crystal	symmetry	theory	remark	volume per atom [Å³/atom]	lab value
Rb2AlInAs2O	P1	DFT-r2SCAN	-	26.0	-
Sc4AsPSe2	P2/m	DFT-PBEsol	-	19.3	-
ZnTe	C222	DFT (LDA)	-	24.4	ZnTe (F-43m): volume = 28.22 Å³/atom (diffraction)
RbSrCl3	Pnma	PET-MAD-S 1.6 (machine-learned potential)	-	33.6	-
Pb3CdS4	Pm-3m	DFT (LDA)	-	23.9	-
BaTeSe	Imm2	DFT-r2SCAN	-	36.1	-
Ag4ZnMgSi2S8	Amm2	DFT-HSE06	-	21.4	-
Al2W3Ti3	R32	DFT-PBEsol	-	15.5	-
NiUSrBaO6	F-43m	DFT-HSE06	-	14.1	-
CdGePAs	Cc	DFT-r2SCAN	-	23.8	-
YBaNO	Pca21	r2SCAN+rVV10	-	20.7	-
Cu2YGd3O8	Amm2	MACE-MPA-0 (machine-learned potential)	-	13.0	-
GaInHg4Ag2Se8	Pm	PET-OMat-S (machine-learned potential)	-	29.1	-
silver antimony sulfide	Pnma	DFT-HSE06	-	24.0	AgSbS2 (C2/c): volume = 23.17 Å³/atom (diffraction)
HfPd4Au4	I4/mmm	DFT-r2SCAN	-	16.5	-
Pb3SeTe2	Pmmn	DFT-r2SCAN	-	33.1	-
Zn6Cu2Mn	C2/m	DFT-PBEsol	not the ground state	13.0	-
AgCu3Pt6W2	I4mm	DFT-PBEsol	-	14.3	-
In8Au3Ag	P422	PET-OMat-S (machine-learned potential)	-	23.4	-
Ni2HfSi2	I4/mmm	DFT-r2SCAN	-	13.3	-
Sn2Pb2SeTe3	Cmmm	PET-OMAD-S (machine-learned potential)	-	31.1	-
Ni6Rh3Co3Zr4	Fmmm	PET-OMat-S (machine-learned potential)	-	13.7	-
Sr2MgH6	P-3m1	DFT-HSE06	-	12.0	-
NiMn3	I4/mmm	AM05	doubtful: the cell isn't fully relaxed	10.3	-